{"compound": "InBNSb(11-20) surface", "space_group": "R3m", "system": "5.4 Å thick", "method": "DFT (PBEsol)", "workfunction [eV]": 4.53}
{"compound": "fcc Sc(1 1 1) surface", "system": "8.1 Å thick", "method": "DFT-LDA", "workfunction [eV]": 3.11, "experimental value": "Sc (hcp, P63/mmc): work function = 3.5 eV"}
{"compound": "CoSi2", "system": "thin (110)-oriented layer, about 10 Å thick, with nickel in place of the outermost cobalt", "method": "DFT (PBEsol)", "workfunction [eV]": 4.80}
{"compound": "HfSnS2Se2", "space_group": "Pm", "system": "sheet, 2 layers", "method": "PBE+D3(BJ)", "remark": "doubtful", "workfunction [eV]": 5.93}
{"compound": "orthorhombic WTe2", "system": "two-dimensional crystal, number of layers: 1", "method": "DFT (PBE)", "workfunction [eV]": 4.34, "experimental value": "WTe2 (Pmn21): work function = 4.9 eV ((001) face, laser ARPES)"}
{"compound": "Ni2GeSi", "space_group": "P21/m", "system": "(010) surface, 10.1 Å film", "method": "DFT-LDA", "workfunction [eV]": 5.00}
{"compound": "Ru3Ga4(0 0 1) surface", "space_group": "C2/m", "system": "9.6 Å thick", "method": "DFT (PBEsol)", "workfunction [eV]": 4.33}
{"compound": "FeB4", "space_group": "Pnnm", "system": "(010) surface, 5.3 Å film", "method": "DFT-LDA", "workfunction [eV]": 6.12}
{"compound": "ordered Cd0.5Zn0.5O(0 1 0) surface", "space_group": "Pmn2_1", "system": "12.2 Å thick", "method": "DFT (PBE)", "workfunction [eV]": 5.51}
{"compound": "α-MnTe", "space_group": "P63/mmc", "system": "(11-20) surface, 4.2 Å film", "method": "DFT (PBE)", "remark": "not the ground state", "workfunction [eV]": 4.83, "experimental value": "MnTe (P63/mmc): work function = 5.14 eV (film, UPS)"}
{"compound": "MnP-type NiSi(0 0 1) surface", "system": "5.5 Å thick", "method": "DFT (PBEsol)", "workfunction [eV]": 4.34, "experimental value": "NiSi (Pnma): work function = 4.82 eV"}
{"compound": "MnP", "system": "thin (100)-oriented layer, about 8 Å thick, with tellurium in place of the outermost phosphorus", "method": "DFT-LDA", "workfunction [eV]": 4.58}
{"compound": "Ta3CN2(0 1 0) surface", "space_group": "Amm2", "system": "18.3 Å thick", "method": "DFT (PBEsol)", "workfunction [eV]": 4.47}
{"compound": "WTiO4(1 0 0) surface", "space_group": "Pmma", "system": "5.9 Å thick", "method": "DFT-LDA", "workfunction [eV]": 4.51}
{"compound": "Co2ZrSi2(1 0 0) surface", "space_group": "I4/mmm", "system": "3.7 Å thick", "method": "DFT (PBEsol)", "workfunction [eV]": 4.71}
{"compound": "PdAg3(11-20) surface", "space_group": "P-6m2", "system": "8.5 Å thick", "method": "DFT (PBEsol)", "workfunction [eV]": 4.37}